Simulation summary

We ran r2SCAN on an ultrathin sheet of TiHfSe4 (in the unit cell of HfZrSe4) and found that its calculated E_g is 0.4 eV.
When rhombohedral Ga2NP in R3m (-1.6% axial strain in the [0001] direction) is calculated with LDA, the volume per atom is 15 A^3/atom.
When MnBi in P63/mmc (at 4.5 GPa) is calculated with LDA, the volume per atom is 19 A^3/atom. Experiment gives MnBi (P63/mmc) at ambient pressure a volume of 24.50 Å³/atom (diffraction).
We ran optB88-vdW on trigonal GaIn3Te2S2 in P3m1 ((0001) in-plane biaxial strain of -0.75%) and found that its volume per atom is 31 A^3/atom.
We ran r2SCAN on cubic Sn2CaSrO6 in Fm-3m (P = 2.5 GPa) and found that its volume per atom is 13 A^3/atom.
When hexagonal SnV3 in P63/mmc (in the unit cell of Mn3Sn) is calculated with r2SCAN, the calculated E_g is 0.0 eV. When unstrained SnV3 (A15, Pm-3n) is measured, the band gap is 0 eV (a metal, no gap).
When CoZnOSe in P3m1 is calculated with PBEsol, the ΔE_f is -0.4 eV atom⁻¹.
We ran HSE06@PBE on 2H-tungsten ditelluride and found that its calculated minimum direct band gap is 1.438 eV.
When rhombohedral NbZrCSi in R3m is calculated with PET-OMat-S (machine-learned potential), the ΔE_f is -0.6 eV atom⁻¹.
When tetragonal InFeMo in I4mm is calculated with PET-OMat-S (machine-learned potential), the Hill shear modulus is 59.71 GPa, the Young's modulus (Voigt–Reuss–Hill average) is 155.7 GPa, the elastic tensor component C11 is 204.9 GPa, the elastic tensor component C12 is 93.50 GPa, the elastic tensor component C13 is 108.7 GPa and the elastic tensor component C33 is 165.1 GPa.
We ran PET-OMat-S (machine-learned potential) on MAB phase AlMo2B2 (remark: without LO-TO splitting) and found that its highest Γ-point phonon frequency is 727 cm⁻¹.
When 4H-silicon carbide is calculated with HSE06@PBE, the calculated E_g is 3.2 eV. As measured, it has a band gap of 3.3 eV (4H, indirect).
When tetragonal NbScSrBaO6 in P4/nmm (-1.2% axial strain in the [110] direction) is calculated with PBE, the mean transverse strain ε_trans is 0.274 %.
We ran PBE+D3(BJ) on Cd5HgSe6 in P-3m1 (at 0.5 GPa) and found that its calculated E_g is 0.0 eV.
When orthorhombic CsGeBr2I in Amm2 is calculated with PBEsol, the ΔE_f is -1.2 eV atom⁻¹.
When trigonal W4S7Se in P3m1 ((0001) in-plane biaxial strain of +1%) is calculated with PET-MAD-S 1.6+D3(BJ) (machine-learned potential), the strain energy is 3.555 meV atom⁻¹ and the average in-plane stress (σ_xx + σ_yy)/2 (tensile > 0) is 3.106 GPa.